First-principles data

| compound | space group | case | observed | functional | remark | result |
|---|---|---|---|---|---|---|
| ZrNiSi₂ (010) surface | Pmn2₁, orthorhombic | 11.3 Å film | - | LDA | - | work function Φ 3.7 eV |
| Ga3AsPN | P21 | - | - | r2SCAN+rVV10 | doubtful | orientationally averaged effective hole mass (harmonic average) 0.312 m_0 |
| NiAgCu2 | I-4m2 | - | - | LDA | - | density of states within about 0.2 eV of the Fermi energy 0.475 states/eV per atom; Fermi velocity averaged over the Fermi surface 5.766 10⁵ m/s |
| ordered Zr₀.₂₅Ti₀.₇₅O₂ | C2/m, monoclinic | - | - | SCAN | doubtful: it includes the strain energy of another functional's geometry | E_f -3.5 eV atom⁻¹ |
| NiSbS | P213 | (001) surface, 5.9 Å film | - | r²SCAN | - | work function Φ 4.6 eV |
| KFeCl₄ | P2₁/c, monoclinic | chlorine-site selenium (site 2 of 4), 1 in 16 | - | MACE-MPA-0 (machine-learned potential) | - | ΔE_sub 2.1 eV |
| alpha-Si₃N₄ | P31c, trigonal | neutral vacant nitrogen site (site 1 of 4), 28-atom cell | - | BLYP | - | net magnetic moment of the simulation cell (spin only) 1 μB; largest local magnetic moment (spin contribution) 0.363 μB |
| Si₃H | - | 2D sheet | - | GGA-PBEsol | - | ionization potential (IP) 4.8 eV |
| AuAgSn₂ | P3̄m1, trigonal | - | - | LDA | - | volume 22 Å^3/atom |
| ZnSiN2 | P3m1 | O substituting for N (next to 3 Si and 1 Zn), 1 in 18 | - | r2SCAN+D3(BJ) | doubtful | net magnetic moment of the simulation cell (spin only) 0.333 μB; largest local magnetic moment (spin contribution) 0.013 μB |
| Si3Ge2Sn | P3m1 | - | - | GGA-PBE | - | volume 24 Å^3/atom |
| Y2PF3 | Cmmm | Si substituting for P, 1 in 4 | - | SCAN | - | net magnetic moment of the simulation cell (spin only) 1 μB; largest local magnetic moment (spin contribution) 0.223 μB |
| ordered Mg₀.₂₅Zn₀.₇₅O (010) surface | Amm2, orthorhombic | 11.5 Å film | - | MACE-MPA-0 (machine-learned potential) | doubtful: the cell's symmetry or starting geometry may have kept it from a lower structure | surface energy per unit area 2.3 J/m2 |
| C | Fd-3m | - | volume = 5.67 Å³/atom (313 K, diffraction) | PBE+D3(BJ)-ATM | - | volume 6 Å^3/atom |
| Cr₂TiS₄ (001) surface | C2/m, monoclinic | 10.6 Å film | - | GGA-PBEsol | - | calculated energy band gap 0.0 eV |
| InSe | R3m, rhombohedral | 2D sheet, 2 layers | bulk InSe (rhombohedral, R3m): smallest direct gap = 1.35 eV | HSE06@PBE | - | calculated direct band gap 1.740 eV |
| GeBiSbTe₄ | - | 2D sheet | - | PBE0@PBE | doubtful | EA 4.2 eV |
| TaW₂N₃ | P6̄m2, hexagonal | neutral vacant tungsten site, 24-atom cell, from the pure elements | - | GGA-PBE | - | defect formation enthalpy ΔHf -2.1 eV |
| FeB-type TiSi | Pnma | (010) surface, 10.9 Å film | - | GGA-PBE | - | work function Φ 3.9 eV |
| ordered InSe₀.₅S₀.₅ | P6₃mc, hexagonal | 2D sheet, 3 layers | - | LDA | doubtful | ionization potential (IP) 6.3 eV |
| rutile SnO₂ (001) surface | - | 4.8 Å film | SnO2 (rutile, P42/mnm): ionisation energy = 8.5 eV | vdW-DF-cx | - | ionization potential (IP) 6.2 eV |
| InGa₃P₂As₂ | Pmm2, orthorhombic | neutral vacant phosphorus site (next to 2 Ga and 2 In), under +1% of biaxial strain in the (001) plane ({001} on the underlying tetragonal axes), 32-atom cell | - | GGA-PBEsol | doubtful | net magnetic moment of the simulation cell (spin only) 0.292 μB; largest local magnetic moment (spin contribution) 0.034 μB |
| Al3NAs2 | I-4m2 | - | - | HSE06@PBE | - | calculated energy band gap 0.9 eV |
| CuZnS₄ (001) surface | P2₁/c, monoclinic | 11.9 Å film | - | GGA-PBE | - | work function Φ 5.2 eV |